Simulation summary

HSE06@PBE predicts that Cs2HfF6 in P-3m1 has a theoretical energy band gap of 10.04 eV.
LDA gives ordered W<sub>0.5</sub>Mo<sub>0.5</sub>Se<sub>2</sub> in Pmma, #51 ((100) in-plane biaxial strain of +3%) a theoretical minimum direct band gap of 1.163 eV. In the lab, unstrained W0.5Mo0.5Se2 (alloy, P63/mmc) shows a smallest direct gap of 1.56 eV (optical absorption at room temperature).
B3LYP gives ordered W<sub>0.25</sub>Mo<sub>0.75</sub>O<sub>3</sub> in Pm, #6 ((001) biaxial strain, ε<sub>∥</sub> = +2.4%, ε<sub>⊥</sub> = 0) a theoretical energy band gap of 3.31 eV.
PET-OMat-S (machine-learned potential) predicts that Pb3CdSeTe3 in Pmmm (-3.6% uniaxial strain along [010], other dimensions held) has an elastic strain energy of 13.57 meV/atom and a tension-positive uniaxial stress of -4.043 GPa.
SevenNet-l3i5 (machine-learned potential) predicts that LiMgZnMn<sub>3</sub>O<sub>8</sub> in R3m, #160 ((0001) biaxial strain, ε<sub>∥</sub> = -2.25%, ε<sub>⊥</sub> = 0) has an elastic strain energy of 10.38 meV/atom and a mean in-plane stress (negative in compression) of -7.108 GPa.
PBEsol gives rocksalt strontium selenide in Fm-3m, #225 ((001) in-plane biaxial strain of +1%) a directionally averaged hole effective mass (harmonic mean) of 0.406 m_0, an elastic strain energy of 1.977 meV/atom and a mean in-plane stress (negative in compression) of 1.099 GPa.
PBEsol predicts that ordered Ga<sub>0.5</sub>Al<sub>0.5</sub>P<sub>0.75</sub>As<sub>0.25</sub> in Pm, #6 has a wavenumber of the lowest-lying optical phonon at the Brillouin zone centre (negative if imaginary) of 70.73 cm-1.
rev-vdW-DF2 predicts that PdTe2 in Pa-3 has a ΔE<sub>f</sub> of -0.30 eV atom⁻¹. Experimentally, PdTe2 (P-3m1) has a formation enthalpy of -75.75 kJ/mol (298.15 K, solution calorimetry).
GFN1-xTB (tight binding) predicts that ordered GaAs<sub>0.5</sub>P<sub>0.5</sub> in Cm, #8 (+2% uniaxial deformation along [001]) has an elastic strain energy of 3.414 meV/atom and a tension-positive uniaxial stress of 2.325 GPa.
r2SCAN predicts that ZnSiO<sub>3</sub> (zinc metasilicate) in Pmn2<sub>1</sub>, #31 has a wavenumber of the lowest-lying optical phonon at the Brillouin zone centre (negative if imaginary) of -60.46 cm-1.
MACE-MPA-0 (machine-learned potential) predicts that SrAl<sub>2</sub>TiO<sub>6</sub> in Imm2, #44 ((010) in-plane biaxial strain of -1%) has a V/N of 10.3 Å^3/atom.
PBE predicts that fluorite-type CoSi2 in Fm-3m has a B<sub>0</sub> of 175 GPa. As measured, CoSi2 (Fm-3m) has a bulk modulus of 158 GPa (298 K, 660 Å film on Si(100), from fitted C11 and C12, Brillouin scattering).